1. InGa3Se6 (space group P21): r²SCAN+rVV10 energy of formation -0.68 eV/atom
2. orthorhombic MnSi2Ta (space group Cmmm, #65): r²SCAN calculated band gap 0.00 eV
3. monoclinic BrCl5Mo2O2 (space group P21, #4): r²SCAN+U+rVV10 density 3.50 g/cm³, energy above competing phases 20 meV/atom
4. orthorhombic Ag2S (space group Cmcm, #63): r²SCAN volume 20.4 Å³/atom; vs lab value: Ag2S (P21/c): volume 18.93 Å³/atom (diffraction)